Simulation summary

Task: estimate the r2SCAN result for TaCo2Al (P4/mmm).
Answer: atomic volume 13.1 A^3/atom

Task: estimate the r2SCAN result for CaMnBi2 (P4/nmm) (remark: not the ground state).
Answer: N(E) within ~0.2 eV of E<sub>F</sub> 0.526 states/eV per atom, electron spin polarization in an energy window around E<sub>F</sub> -24.68 % and maximum spin magnetic moment on a single atom 4.139 Bohr magnetons
In experiments on it, the ordered moment is 3.68 μB (single crystal, for Mn, 50 K, single-crystal neutron diffraction).

Q: What does r2SCAN give for trigonal MoNiCu (P3m1) (remark: doubtful: it includes the strain energy of another functional's geometry)?
A: The E<sub>form</sub> is 0.27 eV/atom.

Q: What does rev-vdW-DF2 give for trigonal Ge<sub>2</sub>SbBiO<sub>5</sub> (P3m1)?
A: The atomic volume is 15.5 A^3/atom.

Q: What does LDA give for rhombohedral ordered Sn<sub>0.125</sub>Ge<sub>0.625</sub>Si<sub>0.25</sub> (R3m) (+1.5% biaxial strain in the (0001) plane)?
A: The atomic volume is 23.0 A^3/atom.

Q: What does WC give for trigonal WVN<sub>2</sub> (P3m1)?
A: The N(E) within ~0.2 eV of E<sub>F</sub> is 0.854 states/eV per atom and the average v<sub>F</sub> is 1.927 10⁵ m/s.

Q: What does PBE+D3(BJ) give for Ga3PAs2 (Cm) (+2.4% uniaxial strain along [001])?
A: The theoretical min. direct gap is 0.631 eV.

Q: What does PBE give for HfSi4C5 (Cm)?
A: The atomic volume is 11.5 A^3/atom.

Q: What does PBEsol give for rhombohedral GaAl<sub>6</sub>P<sub>7</sub> (R3m) (+1% uniaxial strain along [1-100])?
A: The c is 66.14 angstrom, the D<sub>calc</sub> is 2.592 g/cm3, the mean nearest-neighbor separation is 2.368 angstrom, the minimum first-shell coordination distance d<sub>min</sub> of P is 2.361 angstrom, the longest P bond length in the first coordination shell is 2.377 angstrom and the average transverse strain is -0.257 %.

Task: estimate the LAK result for hexagonal sodium antimonide (P6<sub>3</sub>/mmc).
Answer: theoretical min. direct gap 1.231 eV
When it is measured, the band gap is 1.1 eV (hexagonal, n-type photocathode).

Q: What does PBE+D3(BJ) give for monoclinic HfSSe (P2/m) (+2.25% biaxial strain in the (100) plane, other dimensions held)?
A: The mean nearest-neighbor separation is 2.602 angstrom, the minimum first-shell coordination distance d<sub>min</sub> of S is 2.561 angstrom and the longest S bond length in the first coordination shell is 2.568 angstrom.

Q: What does PBE give for trigonal CaH<sub>12</sub>O<sub>6</sub>Br<sub>2</sub> (P321)?
A: The hole conductivity effective mass (directional harmonic mean) is 1.328 m₀.

Q: What does MACE-MPA-0 (machine-learned potential) give for orthorhombic Fe<sub>2</sub>Co<sub>3</sub>Pd<sub>3</sub> (Pmmm)?
A: The isotropic shear modulus μ (Hill approximation) is 81.82 GPa and the aggregate Young's modulus Y (VRH) is 211.9 GPa.

Q: What does PBE give for orthorhombic Mn<sub>3</sub>Ni<sub>4</sub>Ge<sub>4</sub> (Immm)?
A: The net spin moment is 0.91 μB/atom.

Q: What does LDA give for rhombohedral ordered SnS<sub>1.25</sub>Se<sub>0.75</sub> (R3m) (remark: doubtful)?
A: The hole conductivity effective mass (directional harmonic mean) is 1.363 m₀.

Q: What does PBE give for trigonal Ta<sub>2</sub>Nb<sub>4</sub>C<sub>3</sub> (P-3m1) (-1.5% uniaxial strain along [1-100])?
A: The energy difference ΔE with respect to the unstrained lattice is 3.288 meV/atom and the uniaxial stress (tension positive) is -4.561 GPa.

Task: estimate the PBE result for PtCoO2 (R-3m) (remark: doubtful).
Answer: N(E) within ~0.2 eV of E<sub>F</sub> 0.160 states/eV per atom

Q: What does LDA give for tetragonal TaCrN<sub>2</sub> (P4/mmm)?
A: The net spin moment is 0.58 μB/atom.

Task: estimate the PBEsol result for a two-dimensional crystal of HfSn<sub>3</sub>S<sub>8</sub> (-1% biaxial strain in its plane).
Answer: ionization potential (IP) 6.66 eV

Q: What does MACE-MPA-0 (machine-learned potential) give for Hg7SSe6 (Imm2)?
A: The atomic volume is 30.5 A^3/atom.

Task: estimate the optB88-vdW result for monoclinic Pt<sub>5</sub>Te<sub>4</sub> (P2<sub>1</sub>/c) (on the lattice of Pt5Se4).
Answer: N(E) within ~0.4 eV of E<sub>F</sub> 0.303 states/eV per atom

Q: What does optB86b-vdW give for trigonal Ge<sub>2</sub>SbAlTe<sub>5</sub> (P3m1) (remark: doubtful: it includes the strain energy of another functional's geometry)?
A: The E<sub>form</sub> is -0.18 eV/atom.

Task: estimate the PET-OMat-S (machine-learned potential) result for hexagonal zirconium nitride (P6<sub>3</sub>/mmc) (-4.5% biaxial strain in the (0001) plane).
Answer: atomic volume 11.4 A^3/atom
When unstrained ZrN (Fm-3m) is measured, the volume is 11.99 Å³/atom (diffraction).

Task: estimate the LAK result for Mo4GaSe8 (F-43m).
Answer: maximum spin magnetic moment on a single atom 0.251 Bohr magnetons